Simulation summary

rock-salt yttrium monosulfide (Fm-3m, cubic) by rev-vdW-DF2 → cell volume per atom 20.8 Å^3/atom; vs experiment: volume = 20.65 Å³/atom (diffraction)
thorium(IV) nitride (R-3m, rhombohedral) by optB86b-vdW → cell volume per atom 16.8 Å^3/atom; vs experiment: volume = 16.96 Å³/atom (diffraction)
lutetium oxide (Ia-3, cubic) by PBE0 → cell volume per atom 14.0 Å^3/atom; vs experiment: volume = 14.04 Å³/atom (diffraction)
La3Se4 (I-43d, cubic) by LDA → cell volume per atom 25.0 Å^3/atom; vs experiment: volume = 26.56 Å³/atom (diffraction)
Lu5Ge3 (P63/mcm) by revPBE → cell volume per atom 23.7 Å^3/atom
δ-cesium tin iodide by SCAN → cell volume per atom 44.9 Å^3/atom; vs experiment: volume = 43.59 Å³/atom (300 K, diffraction)
cyclohexasulfur (sulfur) by revTPSS (remark: it relaxed far from the starting structure) → cell volume per atom 36.6 Å^3/atom; vs experiment: volume = 24.10 Å³/atom (diffraction)
cotunnite-type lead bromide (Pnma, orthorhombic) by B3LYP → cell volume per atom 61.0 Å^3/atom; vs experiment: volume = 30.32 Å³/atom (diffraction)
potassium telluride (Fm-3m, cubic) by HSE06 → cell volume per atom 45.7 Å^3/atom; vs experiment: volume = 46.50 Å³/atom (diffraction)
chalcopyrite lithium gallium telluride by rev-vdW-DF2 → cell volume per atom 30.0 Å^3/atom
RbPb2Cl5 (P21/c, monoclinic) by HSEsol → cell volume per atom 27.6 Å^3/atom
Re2P (Pnma, orthorhombic) by BLYP → cell volume per atom 14.6 Å^3/atom; vs experiment: volume = 13.62 Å³/atom (diffraction)
NaSb (P21/c, monoclinic) by PBE0 → cell volume per atom 29.8 Å^3/atom; vs experiment: volume = 29.80 Å³/atom (diffraction)
europium (Im-3m, cubic) by revPBE+D3 → cell volume per atom 39.3 Å^3/atom
La4Cu6MnS10 (P-1, triclinic) by PBEsol → cell volume per atom 18.5 Å^3/atom; vs experiment: volume = 19.36 Å³/atom (diffraction)
CuNb3O8 (P21/c, monoclinic) by vdW-DF2 → cell volume per atom 12.6 Å^3/atom; vs experiment: volume = 11.67 Å³/atom (diffraction)